Computed values

Fe$_2$Co$_3$Al in Cmmm by r²SCAN+DMFT at 600 K with a fixed double counting, paramagnetic -> paramagnet's gap by DMFT 0.0 eV, largest instantaneous local moment along one axis by DMFT 2.68 μB, paramagnet's largest lasting local moment along one axis by DMFT 2.42 μB
La6FeTl2 in C2/m by PBEsol+DMFT at 600 K with a fixed double counting, paramagnetic -> paramagnet's gap by DMFT 0.0 eV, mass enhancement by DMFT 1.02, electronic heat capacity coefficient γ by DMFT, per formula unit 15.8 mJ/(mol K²), largest instantaneous local moment along one axis by DMFT 1.68 μB, paramagnet's largest lasting local moment along one axis by DMFT 0.10 μB
MnAl$_3$ in I4/mmm by PBEsol+DMFT at 600 K with a fixed double counting, paramagnetic -> paramagnet's gap by DMFT 0.0 eV, largest instantaneous local moment along one axis by DMFT 2.50 μB, paramagnet's largest lasting local moment along one axis by DMFT 1.84 μB [lab value: MnAl3 (phase not stated): band gap 0 eV (metallic, no gap)]
MnCo in P4/mmm, double counting: fixed, bands: pbesol, kelvin: 600 by PBEsol+DMFT at 600 K with a fixed double counting, paramagnetic -> paramagnet's gap by DMFT 0.0 eV, lasting local moment by DMFT 2.49 μB, largest instantaneous local moment along one axis by DMFT 3.02 μB
hexagonal Mg2Ni in P6222 by PBEsol+DMFT at 600 K with a fixed double counting, paramagnetic -> paramagnet's gap by DMFT 0.0 eV, mass enhancement by DMFT 1.13, electronic heat capacity coefficient γ by DMFT, per formula unit 3.6 mJ/(mol K²), largest instantaneous local moment along one axis by DMFT 0.85 μB, paramagnet's largest lasting local moment along one axis by DMFT 0.04 μB
VNi$_{15}$Al$_4$ in P4/mmm by PBEsol+DMFT at 600 K with a fixed double counting, paramagnetic -> paramagnet's gap by DMFT 0.0 eV, mass enhancement by DMFT 1.57, electronic heat capacity coefficient γ by DMFT, per formula unit 69.8 mJ/(mol K²), largest instantaneous local moment along one axis by DMFT 1.86 μB, paramagnet's largest lasting local moment along one axis by DMFT 0.15 μB
L12 CrPt$_3$ by r²SCAN+DMFT at 600 K with a fixed double counting, paramagnetic -> paramagnet's gap by DMFT 0.0 eV, largest instantaneous local moment along one axis by DMFT 3.70 μB, paramagnet's largest lasting local moment along one axis by DMFT 3.44 μB
MnGe in P6$_3$/mmc by r²SCAN+DMFT at 600 K with a fixed double counting, paramagnetic -> paramagnet's gap by DMFT 0.0 eV, largest instantaneous local moment along one axis by DMFT 3.15 μB, paramagnet's largest lasting local moment along one axis by DMFT 2.86 μB [lab value: MnGe (P213): band gap 0 eV (a metal, no gap)]
Mn$_2$Fe$_5$Al in I4/mmm by PBEsol+DMFT at 600 K with a fixed double counting, paramagnetic -> paramagnet's gap by DMFT 0.0 eV, largest instantaneous local moment along one axis by DMFT 3.20 μB, paramagnet's largest lasting local moment along one axis by DMFT 2.78 μB
Ti$_2$InC MAX phase by r²SCAN+DMFT at 600 K with a fixed double counting, paramagnetic -> paramagnet's gap by DMFT 0.0 eV, mass enhancement by DMFT 1.13, electronic heat capacity coefficient γ by DMFT, per formula unit 3.0 mJ/(mol K²), instantaneous local moment by DMFT 1.539 μB, lasting local moment by DMFT 0.06 μB [lab value: band gap 0 eV (a metal, no gap)]
TmNiAl$_2$ in Cmcm by PBEsol+DMFT at 600 K with a fixed double counting, paramagnetic (remark: 4f levels left out; 4f moments left out) -> paramagnet's gap by DMFT 0.0 eV, mass enhancement by DMFT 1.04, electronic heat capacity coefficient γ by DMFT, per formula unit 4.1 mJ/(mol K²), largest instantaneous local moment along one axis by DMFT 0.98 μB, paramagnet's largest lasting local moment along one axis by DMFT 0.01 μB
BaV$_4$O$_9$ in P2/c, double counting: fixed, bands: pbesol, kelvin: 600 by PBEsol+DMFT at 600 K with a fixed double counting, paramagnetic -> paramagnet's gap by DMFT 0.0 eV, paramagnet's largest lasting local moment along one axis by DMFT 0.99 μB, largest instantaneous local moment along one axis by DMFT 1.68 μB
LiNi2Ir in Cmmm by PBEsol+DMFT at 600 K with a fixed double counting, paramagnetic -> paramagnet's gap by DMFT 0.0 eV, mass enhancement by DMFT 1.45, electronic heat capacity coefficient γ by DMFT, per formula unit 14.1 mJ/(mol K²), largest instantaneous local moment along one axis by DMFT 1.02 μB, paramagnet's largest lasting local moment along one axis by DMFT 0.16 μB
La$_{12}$Co$_6$Te in Im-3 by PBEsol+DMFT at 600 K with a fixed double counting, paramagnetic -> paramagnet's gap by DMFT 0.0 eV, mass enhancement by DMFT 1.16, electronic heat capacity coefficient γ by DMFT, per formula unit 77.6 mJ/(mol K²), largest instantaneous local moment along one axis by DMFT 1.44 μB, paramagnet's largest lasting local moment along one axis by DMFT 0.19 μB
L10 FePt in P4/mmm by PBEsol+DMFT at 600 K with a fixed double counting, paramagnetic -> paramagnet's gap by DMFT 0.0 eV, largest instantaneous local moment along one axis by DMFT 2.87 μB, paramagnet's largest lasting local moment along one axis by DMFT 2.66 μB
FeSiB in Cmcm, double counting: fixed, bands: pbesol, kelvin: 600 by PBEsol+DMFT at 600 K with a fixed double counting, paramagnetic -> paramagnet's gap by DMFT 0.0 eV, mass enhancement by DMFT 1.76, electronic heat capacity coefficient γ by DMFT, per formula unit 11.9 mJ/(mol K²), paramagnet's largest lasting local moment along one axis by DMFT 0.62 μB, largest instantaneous local moment along one axis by DMFT 1.80 μB